First-principles data

When c-Zr3N4 (I-43d) is calculated with PBE0, the calculated E_g^dir is 2.25 eV. Experiment gives it a band gap of 1.6 eV (cubic Th3P4 type, direct; spectroscopy combined with theory, soft X-ray spectroscopy).
We ran r2SCAN+D3 on BaNd2CuO5 (P4/mbm) (remark: 4f levels left out) and found that its calculated E_g^dir is 2.49 eV.
We ran revPBE on CuH (P63mc) and found that its calculated E_g^dir is 1.53 eV.
We ran r2SCANh on CdCl2-type NiCl2 (R-3m) and found that its calculated E_g^dir is 3.94 eV. In the lab, it shows a band gap of 4.7 eV (single crystal, 100 K, photoconductivity).
We ran B3LYP on blue vitriol (CuSO4·5H2O) and found that its calculated E_g^dir is 4.09 eV.
When pyrite-type ZnS2 (using the r²SCAN-relaxed structure) is calculated with r2SCAN0, the calculated E_g^dir is 3.76 eV.
When CsSc(SeO3)2 (Pnma) (on the r2SCAN structure) is calculated with B3LYP (remark: it relaxed far from the starting structure), the calculated E_g^dir is 6.24 eV. As measured, it has an optical gap of 5.2 eV (298 K, UV-vis diffuse reflectance).
We ran HLE17 on Ba2HgS5 (Pnma) (r2SCAN+rVV10 optimized structure) and found that its calculated E_g^dir is 2.26 eV.
We ran r2SCANh on AgBiP2S6 (P-1) (r2SCAN+rVV10 optimized structure) and found that its calculated E_g^dir is 2.15 eV. When it is measured, the band gap is 1.7 eV (powder, 295 K, diffuse reflectance).
When chalcopyrite AgGaSe2 is calculated with HSEsol, the calculated E_g^dir is 1.35 eV. As measured, it has a band gap of 1.8 eV (chalcopyrite, 298 K, direct).
We ran PBE+D3 on chalcopyrite CuAlS2 (I-42d) and found that its calculated E_g^dir is 1.85 eV. Experiment gives it a band gap of 3.6 eV (chalcopyrite).
We ran an optimally tuned hybrid with spin-orbit coupling on argyrodite-type Ag7AsS6 (using the r²SCAN-relaxed structure) and found that its calculated E_g^dir is 1.59 eV.